Simulation summary

ScCu3Se3 (R-3), -1.5% biaxial strain in the (0001) plane
functional: PET-OMAD-S (machine-learned potential)
ΔE vs. the undeformed cell: 3.710 meV/atom
mean in-plane stress σ$_∥$ (positive = tensile): -2.289 GPa

rocksalt VN
functional: r2SCAN meta-GGA
C$_{44}$: 133.8 GPa
VRH Poisson's ratio: 0.284
isotropic aggregate V$_P$: 9.479 km/s
isotropic aggregate V$_S$: 5.208 km/s
Debye characteristic temperature from elastic data: 841.7 K
lab value: Debye temperature 420 K (B1, calorimetric, computed per mole of metal atoms, not per mole of all atoms, low-temperature specific heat); VN (Fm-3m): C44 133 GPa (film, line-focus acoustic microscopy), Poisson's ratio 0.256 (film, VRH average of measured elastic constants)